At the GGA-PBEsol level, Si4CGe3 [Amm2, no. 38] (+1.6% uniaxial strain parallel to [010]) shows a longest center-to-vertex distance in the Si coordination polyhedron of 2.312 Å and a mean lateral strain ε_lat of -0.441 %. At the HSE06@PBE level, body-centered tetragonal ZnO shows a calculated energy band gap of 2.6 eV. In the lab, ZnO (wurtzite, P63mc) shows a band gap of 3.35 eV (300 K, direct). According to GGA-PBE, Al2SbAs [P-4m2] has a lowest q = 0 optical phonon frequency ν_opt (minus sign if imaginary) of 78.80 cm^-1. According to PW91, Hf4WSi5 [R-3m] (at 3 GPa) has an average DOS within approximately ±0.2 eV of the Fermi level of 0.288 states/eV per atom. At the r²SCAN+D3(BJ) level, the indium scandium nitride InSc3N4 [P-6m2, no. 187] shows an electron effective mass m* of 0.29 m_e. According to optB86b-vdW, a 2D slab of Sn4S5Se3 (remark: doubtful) has an ionization energy of 6.2 eV. According to GGA-PBE, MnAs2P2 [C2/c] has a cell volume per atom of 17 Å3/atom. At the GGA-PBE level, ferroelectric NaNO2 shows a formation energy per atom of -0.9 eV atom⁻¹. When it is measured, the formation enthalpy is -358.7 kJ/mol (298 K). According to GGA-PBE, intermetallic FeAl [Pm-3m, no. 221] (-1% isotropic strain within the (110) plane) has an average DOS within approximately ±0.2 eV of the Fermi level of 1.049 states/eV per atom, an average band velocity magnitude at E_F of 3.259 10⁵ m/s, a spin polarisation in the vicinity of the Fermi level of -72.65 % and a maximum atom-resolved spin moment of 0.728 μB. As measured, unstrained FeAl (Pm-3m) has an ordered moment of 0 μB (for Fe). According to GFN1-xTB (tight binding), 8H-SiC (-0.75% uniaxial strain parallel to [11-20]) has an E_strained − E_unstrained of 0.701 meV atom⁻¹ and a uniaxial stress σ (positive in tension) of -2.661 GPa. According to LDA, a 2D slab of Ga2SeTe2 (remark: doubtful) has an electron work function of 5.6 eV. At the GGA-PBEsol level, the ruthenium chromium nitride RuCrN2 [P3m1, no. 156] (in the unit cell of RuWN2) (remark: doubtful) shows an average band velocity magnitude at E_F of 2.004 10⁵ m/s. According to SevenNet-l3i5+D3(BJ) (machine-learned potential), the lead zirconium titanium oxide Pb3ZrTi2O9 [Cm, no. 8] has a formation energy per atom of -2.4 eV atom⁻¹. At the SevenNet-l3i5 (machine-learned potential) level, V2HfCN2 [P3m1] shows a formation energy per atom of -1.0 eV atom⁻¹. According to r²SCAN+rVV10, double perovskite Ba2CoMoO6 has a calculated energy band gap of 0.0 eV. According to GGA-PBEsol, intermetallic RhCo4Ni [P3m1, no. 156] (external pressure of 2 GPa) has a cell volume per atom of 11 Å3/atom. At the GGA-PBE level, intermetallic Ni3Cu3In2 [R-3m, no. 166] shows an average DOS within approximately ±0.2 eV of the Fermi level of 0.539 states/eV per atom. At the GGA-PBEsol level, Na2PtO2 [Immm] (-1.2% biaxial strain in the (001) plane) shows an electron effective mass m* of 0.84 m_e. According to GGA-PBE, Hf5CN4 [I4/mmm] (-1.5% uniaxial strain along [110]) has an average DOS within approximately ±0.2 eV of the Fermi level of 0.282 states/eV per atom, an E_strained − E_unstrained of 4.728 meV atom⁻¹ and a uniaxial stress σ (positive in tension) of -8.967 GPa. According to PBE+D3(BJ), the tantalum tungsten molybdenum sulfide Ta2WMoS8 [Cm, no. 8] (+4.5% [010]/[100] shear strain) has an average DOS within approximately ±0.4 eV of the Fermi level of 0.413 states/eV per atom, an E_strained − E_unstrained of 1.814 meV atom⁻¹ and a shear stress σ_s of 0.656 GPa. According to PET-MAD-S 1.6 (machine-learned potential), Ni2SO [P4/mmm] has a cell volume per atom of 11 Å3/atom. According to GGA-PBEsol, YSi2 [P6/mmm] (+3% biaxial strain in the (0001) plane) has a calculated energy band gap of 0.0 eV. Experimentally, unstrained YSi2 (phase not stated) has a band gap of 0 eV (metallic, no gap). According to PBE+U, RbFePO4 [P21, no. 4] has a magnetic moment of 0.0 μB per atom. According to PBE+D3(BJ), the tungsten molybdenum selenide WMo3Se8 [P-6m2, no. 187] (-1% uniaxial strain parallel to [1-100]) has a lowest q = 0 optical phonon frequency ν_opt (minus sign if imaginary) of 19.57 cm^-1 and a relative permittivity ε_r (electronic contribution, averaged over directions) of 13.99. According to MACE-MPA-0 (machine-learned potential), WB4 [Immm] has a Voigt–Reuss–Hill shear modulus of 193.1 GPa, a modulus of elasticity (Hill average) of 465.4 GPa, a maximum zone-centre vibrational frequency of the computational cell of 819.1 cm^-1, a ν (Hill average) of 0.205, a polycrystalline longitudinal elastic wave velocity v_l of 7.722 km s⁻¹ and a S-wave velocity of the polycrystalline material of 4.705 km s⁻¹. At the GGA-PBE level, the nickel silicide NiSi [Pmmn, no. 59] (+1% uniaxial strain parallel to [010]) shows an average DOS within approximately ±0.2 eV of the Fermi level of 0.276 states/eV per atom and an average band velocity magnitude at E_F of 5.760 10⁵ m/s. At the GGA-PBEsol level, the vanadium oxide V2O5 [Pmma, no. 51] (in the unit cell of Ta2O5) shows a calculated energy band gap of 0.0 eV. As measured, unstrained V2O5 (Pmmn) has a band gap of 2.24 eV (single crystal, semiconducting state). At the LDA level, Ca2STe [P-6m2, no. 187] shows a static ε_r of 12. According to r²SCAN, WO3 [Cmcm] (remark: without LO-TO splitting) has a highest-frequency Γ mode without LO–TO splitting of 1008 cm^-1. According to r²SCAN, WMo2N3 [Cmc21] (at 5 GPa) has an a of 2.830 Å, a b-axis length of 14.74 Å, a unit cell dimension c of 5.702 Å, a mass per unit volume of 11.66 g/cm3, an average nearest-neighbor distance ⟨d_NN⟩ of 2.158 Å and a minimum first-shell coordination distance d_min of N of 2.145 Å. According to GGA-PBE, a sheet of Ga2SeS (+0.5% biaxial strain in its plane) has a calculated energy band gap of 1.9 eV. According to HSE06, MoSSe [P-6m2, no. 187] has a calculated energy band gap of 1.0 eV. When MoSSe (Janus 1H monolayer, P3m1) is measured, the optical gap is 1.75 eV (monolayer, 77 K, photoluminescence).